crystal	symmetry	system	method	remark	highest Γ-point phonon frequency [cm^-1]	expt.
monoclinic ZnN6	C2, no. 5	-1.6% (001) biaxial strain	DFT (PBEsol)	without LO-TO splitting	2227	-
monoclinic In4PAs3	Pm, no. 6	-	PET-OMAD-S (machine-learned potential)	without LO-TO splitting	299	-
ZrGeO4	I41/a	+4.5% biaxial strain in the (001) plane	r2SCAN meta-GGA	without LO-TO splitting	729	unstrained ZrGeO4 (I41/a): highest zone-centre phonon = 802 cm⁻¹ (powder, Raman spectroscopy)
cubic ScMoV4	F-43m, no. 216	same cell size and shape as ScMoCr4	HISS	without LO-TO splitting	350	-
monoclinic Ba2Ca2IBr7	Cm, no. 8	same cell size and shape as Sr2Ca2IBr7	PET-OMat-S+D3(BJ) (machine-learned potential)	without LO-TO splitting	215	-
SnCl3Br	Pmn21	-	PET-OMat-S+D3(BJ) (machine-learned potential)	without LO-TO splitting	369	-
rhombohedral InGa3P3Bi	R3m, no. 160	-	r2SCAN meta-GGA	without LO-TO splitting	361	-
TaNb3AsBi3	Pmm2	-	MACE-MPA-0 (machine-learned potential)	without LO-TO splitting	199	-
triclinic Y4Al3GaO12	P-1, no. 2	-	HSE06 hybrid DFT	without LO-TO splitting	727	-
tetragonal SbSO	I4/mmm, no. 139	under uniaxial strain of -1% in the [110] direction	PET-MAD-S 1.6 (machine-learned potential)	without LO-TO splitting	534	-
monoclinic CsRbLi4Cl6	C2/m, no. 12	-	r2SCAN meta-GGA	without LO-TO splitting	364	-
L10 VIr	P4/mmm	+0.5% biaxial strain in the (100) plane	MACE-MPA-0 (machine-learned potential)	without LO-TO splitting	211	-
antifluorite Na2O	-	-	DFT (PBEsol)	without LO-TO splitting	281	-
rhombohedral PbCdSSe	R3m, no. 160	-	DFT (PBEsol)	without LO-TO splitting	203	-
tetragonal HfZr3Zn2	P4mm, no. 99	-	PET-OMat-S (machine-learned potential)	without LO-TO splitting	187	-
orthorhombic VSi2	Cmcm, no. 63	same cell size and shape as TiSi2	PET-OMAD-S (machine-learned potential)	without LO-TO splitting	415	-